| formula | symmetry | functional | remark | result | observed |
|---|---|---|---|---|---|
| vanadium hydride VH2 | I4/mmm | DFT-r2SCAN | - | maximum on-site magnetic moment 1.33 μ_B; abs(P(EF)) 0.00 % | - |
| Co-Ru-Ga compound CoRuGa2 | Fm-3m | DFT-r2SCAN | - | maximum on-site magnetic moment 0.88 μ_B; volume magnetization μ0M 0.00 T; abs(P(EF)) 0.00 %; ferromagnetic stabilization energy relative to the lowest competing magnetic order -29 meV per magnetic atom | - |
| tantalum molybdenum oxide Ta2MoO6 | P4_2/mnm | DFT-r2SCAN | - | maximum on-site magnetic moment 1.48 μ_B; volume magnetization μ0M 0.33 T | - |
| zinc manganese oxide Zn4MnO5 | I-4 | r2SCAN+U | the magnetic order is undecided | maximum on-site magnetic moment 4.05 μ_B; volume magnetization μ0M 0.48 T; ferromagnetic stabilization energy relative to the lowest competing magnetic order 0.0 meV per magnetic atom | - |
| Fe-Co compound FeCo3 | Pm-3m | DFT-r2SCAN | - | maximum on-site magnetic moment 2.92 μ_B; volume magnetization μ0M 2.15 T; abs(P(EF)) 54 %; ferromagnetic stabilization energy relative to the lowest competing magnetic order 191 meV per magnetic atom | - |
| bismuth nickel manganese oxide Bi2NiMnO6 | C2/c | r2SCAN+U | - | maximum on-site magnetic moment 2.73 μ_B; volume magnetization μ0M 0.50 T; ferromagnetic stabilization energy relative to the lowest competing magnetic order 13 meV per magnetic atom | Bi2NiMnO6 (monoclinic rock-salt ordered double perovskite, C2): saturation moment per atom 0.41 μB (ceramic, 5 K, SQUID magnetometry) |
| magnesium manganese copper antimonide Mg2MnCu3Sb3 | Imm2 | DFT-r2SCAN | - | maximum on-site magnetic moment 4.21 μ_B; volume magnetization μ0M 0.00 T; abs(P(EF)) 0.00 %; ferromagnetic stabilization energy relative to the lowest competing magnetic order -21 meV per magnetic atom | - |
| L12 FeNi3 | Pm-3m | DFT-r2SCAN | - | maximum on-site magnetic moment 3.19 μ_B; volume magnetization μ0M 1.43 T; abs(P(EF)) 57 %; ferromagnetic stabilization energy relative to the lowest competing magnetic order 112 meV per magnetic atom | ordered moment 2.97 μB (Cu3Au type (L1_2), for Fe, 298 K, neutron diffraction and magnetization), saturation magnetisation 1.257 T (Cu3Au type, ordered, approximate) |
| Hf-Mn-Fe compound HfMnFe4 | F-43m | DFT-r2SCAN | - | maximum on-site magnetic moment 3.61 μ_B; volume magnetization μ0M 1.67 T; abs(P(EF)) 3 %; ferromagnetic stabilization energy relative to the lowest competing magnetic order 131 meV per magnetic atom | - |
| chromium nitride CrN | P-6m2 | DFT-r2SCAN | - | maximum on-site magnetic moment 1.79 μ_B; volume magnetization μ0M 0.00 T; abs(P(EF)) 0.00 %; ferromagnetic stabilization energy relative to the lowest competing magnetic order -78 meV per magnetic atom | CrN (NaCl type): ordered moment 2.4 μB (for Cr, low temperature, neutron diffraction) |
| CrIrF6 | R-3 | r2SCAN+U | - | maximum on-site magnetic moment 2.43 μ_B; volume magnetization μ0M 0.37 T; ferromagnetic stabilization energy relative to the lowest competing magnetic order 2 meV per magnetic atom | - |
| Ba2TaNbO6 | Fm-3m | DFT-r2SCAN | the magnetic order is undecided | maximum on-site magnetic moment 0.52 μ_B; volume magnetization μ0M 0.00 T; abs(P(EF)) 0.00 %; ferromagnetic stabilization energy relative to the lowest competing magnetic order -1 meV per magnetic atom | - |
| BiNiO3 | P21/c | DFT-r2SCAN | - | maximum on-site magnetic moment 1.62 μ_B; ferromagnetic stabilization energy relative to the lowest competing magnetic order -24 meV per magnetic atom | BiNiO3 (P-1): ordered moment 1.76 μB (for Ni, 5 K, neutron powder diffraction) |
| BiFeO6SrTi | Pc | DFT-r2SCAN | - | maximum on-site magnetic moment 3.75 μ_B; volume magnetization μ0M 0.00 T; ferromagnetic stabilization energy relative to the lowest competing magnetic order -122 meV per magnetic atom | - |
| GdAu3O6 | P31m | DFT-HSE06 | the magnetic order is undecided | maximum on-site magnetic moment 6.92 μ_B; volume magnetization μ0M 0.61 T; ferromagnetic stabilization energy relative to the lowest competing magnetic order 0.0 meV per magnetic atom | - |
| bismuth chromium rhodium oxide Bi2CrRhO6 | R3 | r2SCAN+U | - | maximum on-site magnetic moment 2.42 μ_B; volume magnetization μ0M 0.29 T; ferromagnetic stabilization energy relative to the lowest competing magnetic order 3 meV per magnetic atom | - |
| nickel sulfide NiS | P2_13 | DFT-r2SCAN | the magnetic order is undecided | maximum on-site magnetic moment 1.07 μ_B; volume magnetization μ0M 0.20 T; abs(P(EF)) 47 %; ferromagnetic stabilization energy relative to the lowest competing magnetic order 2 meV per magnetic atom | NiS (NiAs type, P63/mmc): ordered moment 1.7 μB (for Ni, low-temperature phase, approximate) |
| F6K5MnNbO5Zr | P-42_1m | r2SCAN+rVV10 | - | maximum on-site magnetic moment 4.15 μ_B; volume magnetization μ0M 0.00 T; ferromagnetic stabilization energy relative to the lowest competing magnetic order -39 meV per magnetic atom | - |
| Ca-Y compound Ca2Y | I4/mmm | DFT-PBEsol | - | maximum on-site magnetic moment 0.38 μ_B; volume magnetization μ0M 0.10 T; abs(P(EF)) 33 %; ferromagnetic stabilization energy relative to the lowest competing magnetic order 9 meV per magnetic atom | - |
| lithium manganese nickel germanide Li3Mn5Ni5Ge5 | Pmmn | DFT-r2SCAN | - | maximum on-site magnetic moment 3.83 μ_B; volume magnetization μ0M 0.00 T; abs(P(EF)) 0.00 %; ferromagnetic stabilization energy relative to the lowest competing magnetic order -165 meV per magnetic atom | - |
| Ni10O16Si3 | R-3m | DFT-r2SCAN | - | maximum on-site magnetic moment 1.67 μ_B; volume magnetization μ0M 0.00 T; ferromagnetic stabilization energy relative to the lowest competing magnetic order -91 meV per magnetic atom | - |
| manganese platinum oxide MnPtO3 | R-3 | r2SCAN+U | - | maximum on-site magnetic moment 4.09 μ_B; volume magnetization μ0M 0.00 T; ferromagnetic stabilization energy relative to the lowest competing magnetic order -20 meV per magnetic atom | - |
| CuNi3O4 | Cmmm | r2SCAN+U | the magnetic order is undecided | maximum on-site magnetic moment 1.66 μ_B; volume magnetization μ0M 0.00 T; ferromagnetic stabilization energy relative to the lowest competing magnetic order -113 meV per magnetic atom | - |
| manganese tantalum oxide Mn3TaO8 | P1 | DFT-HSE06 | the magnetic order is undecided | maximum on-site magnetic moment 3.28 μ_B; volume magnetization μ0M 0.20 T; ferromagnetic stabilization energy relative to the lowest competing magnetic order -11.7 meV per magnetic atom | - |